Simulation summary

B2 Mo0.5W0.5 (space group Pm-3m) by DFT (PBEsol) (remark: doubtful) -> mean Fermi velocity 5.729 10⁵ m/s
AgCuIn2 (space group P3m1) by MACE-MPA-0 (machine-learned potential) (remark: without LO-TO splitting) -> highest zone-center phonon frequency 174 cm⁻¹
HfO2, sheet by PBEsol+SOC -> ionization potential 6.7 eV
LuTiSeO6 (space group P312) by DFT (PBEsol) (remark: doubtful: the average over energy may be far from the value at the Fermi level itself, and can even change the other way) -> density of states within about 0.2 eV of the Fermi level 0.489 states/eV per atom
ZnTiCO (space group R3m) by DFT (PBE) (remark: without LO-TO splitting) -> highest zone-center phonon frequency 706 cm⁻¹
cubic strontium titanate (space group Pm-3m), +2% [110] uniaxial strain by DFT (PBEsol) -> lowest optical phonon at the zone centre (negative if imaginary) -138.0 cm⁻¹, mean electronic relative permittivity 6.405 [measured: unstrained SrTiO3 (cubic perovskite, Pm-3m): electronic permittivity = 5.1 (single crystal, ellipsometry)]
double perovskite K2AgSbCl6, under 1 GPa by WC -> computed band gap 1.0 eV
Mn2As (dimanganese arsenide) (space group P4/nmm), -2.4% [110] uniaxial strain by MACE-MPA-0 (machine-learned potential) -> energy relative to the unstrained cell 4.326 meV/atom, uniaxial stress, positive in tension -4.082 GPa
Ba2YTaO6 (barium yttrium tantalate) (space group P4/mmm), +2% [110] uniaxial strain by DFT (PBE) -> mean electron effective mass 0.62 electron masses
B2NP (space group P-6m2) by rev-vdW-DF2 -> elastic constant C44 8.87 GPa, Poisson's ratio (Hill average) 0.293
TlIn2P3 (space group P3m1), +3% [1-100] uniaxial strain by DFT (PBEsol) -> computed band gap 0.0 eV
MnP-type platinum monogermanide (space group Pnma), ε_biax = +1.6% in the (001) plane, all other strains zero by DFT (r2SCAN) -> computed band gap 0.0 eV [measured: unstrained PtGe (Pnma): band gap = 0 eV (a metal, no gap)]
SrFeO2 (space group P4/mmm), antiferromagnetic order between adjacent (110) planes by DFT (LDA) -> density 5.947 g/cm³, mean distance to the nearest neighbour 2.035 Å
beta-ThNi2P2 by SevenNet-l3i5 (machine-learned potential) -> formation energy -1.0 eV per atom
MgGeO2 (space group P4mm), under 1.5 GPa by GLLB-SC -> mean electron effective mass 0.51 electron masses
WTi2ReS8 (space group P-6m2) by vdW-DF-C09 -> largest spin moment on one atom 0.315 μB